Computed values

WTeO₆ (#51)
functional: r²SCAN
cell volume per atom: 13 Å^3/atom

Al₂InGa₃N₃P₃ (#157)
functional: LDA
cell volume per atom: 16 Å^3/atom

CdAl₂Se₂Te₂ (#5), (001) plane strained biaxially by +1.5%
functional: SevenNet-0 (machine-learned potential)
cell volume per atom: 30 Å^3/atom

NaMnF₃ (#221)
functional: GGA-PBEsol
cell volume per atom: 14 Å^3/atom
measured: NaMnF3 (Pnma): volume 12.76 Å³/atom (diffraction)

InAlSb2 (Cm), +2% uniaxial strain along [001]
functional: GGA-PBEsol
cell volume per atom: 32 Å^3/atom

Sc₃InO₆ (#146), -3.6% uniaxial deformation along [0001]
functional: GGA-PBE
cell volume per atom: 12 Å^3/atom

PdNi3In2 (P-6m2)
functional: GGA-PBEsol
cell volume per atom: 16 Å^3/atom

ReO3-type WO₃
functional: PET-MAD-S 1.6 (machine-learned potential)
cell volume per atom: 14 Å^3/atom
measured: WO3 (P21/c): volume 13.22 Å³/atom (diffraction)

In₂AlAs₂Sb (#44), (010) plane strained biaxially by -1.2%
functional: PET-OMat-S (machine-learned potential)
cell volume per atom: 29 Å^3/atom

Ca₂NH (#164)
functional: PET-OMat-S+D3(BJ) (machine-learned potential)
cell volume per atom: 16 Å^3/atom
measured: Ca2NH (Fd-3m): volume 16.28 Å³/atom (293 K, diffraction)

MnCoPtNi (#47), (100) plane strained biaxially by -1.5%
functional: MACE-MPA-0 (machine-learned potential)
cell volume per atom: 13 Å^3/atom

MgCd2Te3 (Cmc21)
functional: GGA-PBEsol
cell volume per atom: 34 Å^3/atom